{"formula": "triclinic O4Ra3Se2Sr3", "sg": "P-1", "xc": "DFT (r2SCAN)", "static dielectric constant": 16}
{"formula": "rhombohedral ordered In0.125Ga0.375Al0.5As", "sg": "R3m", "xc": "MACE-MPA-0 (machine-learned potential)", "shear modulus (Hill average) [GPa]": 31.11, "Young's modulus (Hill average) [GPa]": 81.31, "elastic constant C11 [GPa]": 122.0, "elastic constant C12 [GPa]": 49.79, "elastic constant C13 [GPa]": 39.29, "elastic constant C33 [GPa]": 130.6}
{"formula": "trigonal AgCaF6Sc", "sg": "P3", "xc": "hybrid DFT (HSE06)", "remark": "without LO-TO splitting", "highest zone-center phonon [cm⁻¹]": 431}
{"formula": "tetragonal AgAuRu4Y6", "sg": "I4/mmm", "xc": "PET-OMAD-S (machine-learned potential)", "shear modulus (Hill average) [GPa]": 37.01, "Young's modulus (Hill average) [GPa]": 98.48, "highest zone-centre vibration of the computed cell [cm⁻¹]": 210.7, "energy of mixing from Y3Ru2Au and Y3Ru2Ag in the P4/mmm structure [meV/atom]": -2.054, "Poisson's ratio (Hill average)": 0.330, "longitudinal speed of sound in a polycrystal [km/s]": 4.139}
{"formula": "monoclinic AsBrSe", "sg": "P2_1/m", "xc": "HSE06+D3(BJ)", "formation energy [eV per atom]": -0.4}
{"formula": "monoclinic AgInSe3Zn", "sg": "Cm", "xc": "DFT (PBEsol)", "volume [Å³ per atom]": 26}
{"formula": "cubic OSc3Zn", "sg": "Pm-3m", "xc": "DFT (LDA)", "formation energy [eV per atom]": -1.6}
{"formula": "monoclinic Al2InP2Sb", "sg": "Cm", "xc": "LAK", "remark": "doubtful", "electron effective mass [electron masses]": 0.38}
{"formula": "trigonal As2Se3", "sg": "P-3m1", "xc": "optB88-vdW", "formation energy [eV per atom]": -0.1, "experimental value": "As2Se3 (P21/c): formation enthalpy -85.9 kJ/mol (at 298 K, by fluorine combustion calorimetry)"}
{"formula": "CInTi2 MAX phase", "case": "under biaxial strain of +3.6% in the (10-10) plane, other dimensions fixed", "xc": "r²SCAN+rVV10", "density of states within about 0.2 eV of the Fermi level [states/eV per atom]": 0.311}
{"formula": "tetragonal Au6CdPd", "sg": "I4/mmm", "xc": "LAK", "density of states within about 0.2 eV of the Fermi level [states/eV per atom]": 0.307}
{"formula": "MnFeZn4", "sg": "P4/mmm", "xc": "DFT (PBEsol)", "volume [Å³ per atom]": 13}
{"formula": "H3OCl", "sg": "R3m", "xc": "PBEsol+D3(BJ)", "volume [Å³ per atom]": 11}
{"formula": "rhombohedral KLiSbTl", "sg": "R3m", "xc": "PET-OMat-S (machine-learned potential)", "lowest optical phonon at the zone centre (negative if imaginary) [cm⁻¹]": 68.57}
{"formula": "orthorhombic ordered CdS0.5Te0.5", "sg": "Pmn2_1", "xc": "DFT (PBEsol)", "remark": "without LO-TO splitting", "highest zone-center phonon [cm⁻¹]": 269}
{"formula": "orthorhombic ordered Cd0.25Mg0.75Se0.25Te0.75", "sg": "Amm2", "xc": "PBEsol+D3(BJ)", "remark": "without LO-TO splitting", "highest zone-center phonon [cm⁻¹]": 296}
{"formula": "K2LiBi", "sg": "Cmcm", "xc": "HISS", "bulk modulus [GPa]": 14}
{"formula": "half-Heusler GeIrTa", "xc": "hybrid DFT (HSE06)", "calculated band gap [eV]": 1.6, "experimental value": "band gap 1.64 eV (cubic half-Heusler (LiAlSi-type), ceramic, 300 K, UV-vis diffuse reflectance)"}
{"formula": "rhombohedral BiCaO3", "sg": "R3", "case": "under 5 GPa pressure", "xc": "DFT (r2SCAN)", "lowest optical phonon at the zone centre (negative if imaginary) [cm⁻¹]": 106.5, "mean electronic relative permittivity": 4.722, "long-wavelength refractive index (mean over directions)": 2.173, "birefringence (extraordinary less ordinary index)": -0.004}
{"formula": "tetragonal ordered Cd0.5Hg0.5S", "sg": "I-42d", "xc": "DFT (r2SCAN)", "density [g/cm³]": 6.067, "mean distance to the nearest neighbour [Å]": 2.553, "lattice constant a [Å]": 5.905, "lattice constant c [Å]": 11.84, "mean distance from the S site to its 4 nearest neighbours [Å]": 2.559}
{"formula": "tetragonal AsF5ORb2", "sg": "I4mm", "case": "biaxially strained by -1% in the (110) plane", "xc": "DFT (r2SCAN)", "static dielectric constant": 5}
{"formula": "rhombohedral B5P3Sb2", "sg": "R3m", "xc": "PBEsol0", "calculated band gap [eV]": 1.3}
{"formula": "tetragonal FeNb2PtSn2", "sg": "I-42d", "case": "biaxially strained by -3% in the (100) plane", "xc": "hybrid DFT (HSE06)", "calculated smallest direct gap [eV]": 1.199, "energy relative to the unstrained cell [meV/atom]": 34.12, "mean in-plane stress, positive in tension [GPa]": -10.05}
{"formula": "tetragonal ordered TiTa0.5Nb0.5Ge", "sg": "P-4m2", "xc": "DFT (PBEsol)", "resistivity times mean free path, ρλ (along c) [10⁻¹⁶ Ω m²]": 21.30}
{"formula": "tetragonal ordered Hf0.5Zr0.5NbGe", "sg": "I4mm", "xc": "DFT (PBEsol)", "density of states within about 0.2 eV of the Fermi level [states/eV per atom]": 0.494}
{"formula": "trigonal Ba2BrH3", "sg": "P-3m1", "xc": "AFQMC", "cohesive energy [eV/atom]": 3.182}
{"formula": "AgCuSb", "sg": "F-43m", "xc": "BEEF-vdW", "density of states within about 0.2 eV of the Fermi level [states/eV per atom]": 0.365, "mean Fermi velocity [10⁵ m/s]": 9.323, "shear modulus (Hill average) [GPa]": 19.12, "Young's modulus (Hill average) [GPa]": 52.48, "elastic constant C11 [GPa]": 89.73, "elastic constant C12 [GPa]": 57.89}
{"formula": "rhombohedral alite (Ca3O5Si)", "xc": "PET-OMAD-S+D3(BJ) (machine-learned potential)", "volume [Å³ per atom]": 13, "experimental value": "volume 13.10 Å³/atom (diffraction)"}
{"formula": "cubic H6LiMgRh", "sg": "F-43m", "xc": "mBEEF", "volume [Å³ per atom]": 8}
{"formula": "tetragonal Ag2SrTe2", "sg": "I4/mmm", "xc": "DFT (LDA)", "formation energy [eV per atom]": -0.7}
{"formula": "rhombohedral MgPb3Se2Te2", "sg": "R3m", "case": "biaxially strained by -1% in the (10-10) plane", "xc": "SevenNet-0 (machine-learned potential)", "energy relative to the unstrained cell [meV/atom]": 1.265, "mean in-plane stress, positive in tension [GPa]": -0.676}
{"formula": "Ti2RhN", "sg": "R-3m", "xc": "BEEF-vdW", "density of states within about 0.2 eV of the Fermi level [states/eV per atom]": 0.849, "mean Fermi velocity [10⁵ m/s]": 2.815, "Drude plasma energy (mean over directions) [eV]": 4.291, "Drude plasma energy (in the basal plane) [eV]": 4.778, "Drude plasma energy (along c) [eV]": 3.093, "resistivity times mean free path, ρλ (mean over directions) [10⁻¹⁶ Ω m²]": 8.591}